Simulation summary

| compound | symmetry | system | lab value | method | remark | result |
|---|---|---|---|---|---|---|
| cubic Mo4GaSe8 | - | -1.6% biaxial strain in the (001) plane | - | PBEsol | - | energy relative to the unstrained cell 5.489 meV/atom; mean in-plane stress, positive in tension -2.721 GPa |
| BaPbSn2O6 | Amm2 | -0.5% biaxial strain in the (001) plane | - | r2SCAN | - | mean electron mass 0.26 m_e |
| cubic tricesium antimonide | - | +2.4% biaxial strain in the (110) plane | - | PBE+D3(BJ) | - | energy relative to the unstrained cell 4.152 meV/atom; mean in-plane stress, positive in tension 0.532 GPa |
| Sn2GePb | Pmm2 | - | - | MS2 | doubtful: it includes the strain energy of another functional's geometry | energy of formation 0.2 eV/atom |
| TaS2 | - | sheet, -2.4% biaxial strain in its plane | - | PBE | - | density of states within about 0.2 eV of the Fermi level 0.721 states/eV per atom; energy relative to the unstrained cell 19.55 meV/atom; mean in-plane stress, positive in tension -4.346 N/m |
| β-FeB | Pnma | +2% biaxial strain in the (001) plane | FeB (Pnma): a = 5.51, b = 2.95, c = 4.06 Å (powder, room-temperature XRD, on the paper's own axes); unstrained FeB (Pnma): density = 6.75 g/cm³ | PBE | - | lattice constant a 5.521 Å; lattice constant b 3.004 Å; lattice constant c 3.938 Å; density 6.778 g/cm³; mean distance to the nearest neighbour 1.966 Å; shortest distance from B to its first shell of neighbours 1.808 Å |
| Ag2Au7Sn3 | P3m1 | - | - | PBEsol | - | energy of formation -0.1 eV/atom |
| Cr2Fe2C | P4/mmm | -1% uniaxial strain along [001] | - | PBE | doubtful | volume 10 Å³/atom |
| Al1 As1 Ga1 Sb1 | P3m1 | +1% biaxial strain in the (0001) plane | - | LDA | - | strain normal to the (0001) plane -0.429 % |
| Ag3 Cu2 Ni1 Sn2 | Pmm2 | -1.5% biaxial strain in the (010) plane | - | PBEsol | - | density of states within about 0.2 eV of the Fermi level 0.348 states/eV per atom; mean in-plane stress, positive in tension -2.461 GPa |
| SrPbTi2O6 | P4/mmm | - | - | WC | doubtful | mean electron mass 0.61 m_e |
| SnSi3C4 | Amm2 | - | - | SevenNet-l3i5 (machine-learned potential) | - | energy of formation 0.1 eV/atom |
| N2 V1 Zr1 | P-6m2 | at 7.5 GPa | - | PBEsol | - | density of states within about 0.2 eV of the Fermi level 0.467 states/eV per atom; mean Fermi velocity 3.183 10⁵ m/s |
| C1 N1 Nb1 Ta1 | Pmm2 | - | - | PBEsol | - | bulk modulus 320 GPa |
| Al1 Ga1 O6 Sc2 | P-6m2 | - | - | GW (G₀W₀@PBEsol) | - | calculated smallest direct gap 5.330 eV |
| rock-salt LiCl | Fm-3m | +1% biaxial strain in the (111) plane | - | PBEsol | - | energy relative to the unstrained cell 0.602 meV/atom; mean in-plane stress, positive in tension 0.744 GPa |
| Al2 Lu1 O6 Y1 | P-3m1 | - | - | MACE-MPA-0 (machine-learned potential) | - | energy of formation -3.4 eV/atom |
| MgHfH3 | Cmcm | - | - | PBEsol | - | volume 10 Å³/atom |
| Cd8 Ir3 Ni3 | C2/m | +2.4% biaxial strain in the (010) plane | - | PBE | - | volume 18 Å³/atom |
| ordered Ta1.5Nb1.5Pb | R32 | - | - | WC | doubtful: it includes the strain energy of another functional's geometry | energy of formation 0.1 eV/atom |
| In1 O3 Sc1 | P63/mmc | - | - | PBEsol | - | density 5.359 g/cm³; mean distance to the nearest neighbour 2.107 Å; lattice constant a 3.486 Å; lattice constant c 12.24 Å; mean distance from the In site to its 5 nearest neighbours 2.068 Å |
| Ag3 Au3 In2 | Pmm2 | - | - | PET-MAD-S 1.6 (machine-learned potential) | - | shear modulus (Hill average) 16.61 GPa; Young's modulus (Hill average) 46.56 GPa |
| ordered Ga1.5Al0.5O3 | Cm | +1% biaxial strain in the (100) plane | - | PBE | - | volume 11 Å³/atom |
| Co5 Fe6 Ni1 | Pmmm | - | - | MACE-MPA-0 (machine-learned potential) | - | shear modulus (Hill average) 95.97 GPa; Young's modulus (Hill average) 248.4 GPa; Poisson's ratio (Hill average) 0.294; longitudinal speed of sound in a polycrystal 6.352 km/s; transverse speed of sound in a polycrystal 3.430 km/s; elastic Debye temperature 502.4 K |
| Al4 S1 Se2 Te1 | P3m1 | - | - | PBE+D3(BJ) | without LO-TO splitting | top optical phonon 461 cm-1 |
| In3GaP4 | Pmm2 | - | - | r2SCAN | - | hole mass (harmonic mean over directions) 0.189 m_e |
| HfSSe | - | sheet | - | r2SCAN | - | mean in-plane Young's modulus of the sheet 79.48 N/m |
| Ge1 Hf1 O8 Si2 | Pmmm | - | - | revTPSS | - | volume 10 Å³/atom |
| Al3 Ga2 In1 N6 | P3m1 | -2% uniaxial strain along [0001] | - | PBE0@PBE | - | calculated smallest direct gap 3.228 eV |
| ordered Si0.5Ge0.5O2 | Cmmm | -2.25% biaxial strain in the (001) plane | - | LDA | - | mean electronic relative permittivity 3.856; long-wavelength refractive index (mean over directions) 1.964 |
| Sc2MgHfO6 | R-3 | at 3 GPa | - | PET-OMat-S (machine-learned potential) | - | volume 12 Å³/atom |
| Ge2 Mn1 Ni2 | Cmcm | -1% biaxial strain in the (100) plane | - | PBE | doubtful | volume 14 Å³/atom |